We ran AFQMC on PNO (space group #9) and found that its cohesive energy is 4.927 eV/atom.
When Li₂AgAuZrS₄ (space group #23) is calculated with TM, the mean electron effective mass is 0.38 m_e.
We ran r2SCAN on HfZr₂Co₃Zn₃In₃ (space group #44) (biaxial ε∥ = +0.5%, (001) plane) and found that its lattice constant a is 4.519 Å, its lattice constant b is 13.55 Å, its lattice constant c is 6.306 Å, its density is 9.277 g/cm³, its mean distance to the nearest neighbour is 2.738 Å and its shortest distance from Hf to its first shell of neighbours is 2.723 Å.
We ran PBEsol on ZnHg3W2O8 (space group P1) and found that its mean electron effective mass is 1.12 m_e.
When Mg2Si (space group Fm-3m) (+2% biaxial strain in the (111) plane, other dimensions held) is calculated with HSE06, the calculated band gap is 0.5 eV. In experiments on unstrained Mg2Si (antifluorite, Fm-3m), the band gap is 0.77 eV (0 K, indirect).
When wurtzite ZnTe (space group P63mc) is calculated with DD-RSH-CAM, the calculated band gap is 2.5 eV. In experiments on ZnTe (P63mc), the band gap is 2.3 eV (nanostructure, micro-photoluminescence of single nanowires at room temperature).
We ran HSE06+BSE on LuPO₄ (lutetium phosphate) (space group #125) (remark: doubtful) and found that its binding energy of the lowest direct exciton is 1.499 eV, its energy of the lowest bright exciton is 5.425 eV and its refractive index at 589 nm with excitons is 1.882. As measured, LuPO4 (I41/amd) has a refractive index of 1.675 (at 589 nm, in the basal plane).
We ran HISS on Al₂SnGeSe₃S (space group #8) and found that its volume is 24 Å³/atom.
We ran PET-OMat-S (machine-learned potential) on ZnAgIn (space group #129) and found that its formation energy is 0.0 eV/atom.
We ran PBEsol on Ti₃Pt₃Ge₂C (space group #119) and found that its bulk modulus is 173 GPa.
When BaZrWO₆ (space group #149) is calculated with PBEsol, the elastic Debye temperature is 324.1 K.
We ran rSCAN on YScIn₂N₄ (space group #111) and found that its formation energy is -0.9 eV/atom.